DFT results

## ordered Ga₀.₅Al₀.₅P (space group P3m1), -0.75% [112̄0] uniaxial strain
MS2 results
volume: 20.5 Å³ per atom

## ordered AlP₀.₅As₀.₅ (space group Cc)
GFN1-xTB (tight binding) results
volume: 21.4 Å³ per atom

## ordered Ta₀.₅Nb₀.₅Mo (space group Imm2)
PET-OMat-S (machine-learned potential) results
volume: 16.9 Å³ per atom

## ordered CaW₀.₅Mo₀.₅O₄ (space group C2), -3.6% [010] uniaxial strain
PET-MAD-S 1.6+D3(BJ) (machine-learned potential) results
volume: 13.2 Å³ per atom

## perovskite InCrO₃
PET-OMat-S (machine-learned potential) results
remark: not the ground state
volume: 11.0 Å³ per atom

## ordered Ti₅Ge₂.₅Si₀.₅ (space group Amm2), under biaxial strain of +1% in the (100) plane
PBEsol results
volume: 15.8 Å³ per atom

## SrMgF4 (space group P4/mmm)
PBE results
volume: 13.5 Å³ per atom
measured: SrMgF4 (P21): volume 13.31 Å³/atom (298 K, diffraction)

## TiMo₃S₈ (space group P6̄m2), under biaxial strain of -1% in the (0001) plane
rev-vdW-DF2 results
volume: 18.0 Å³ per atom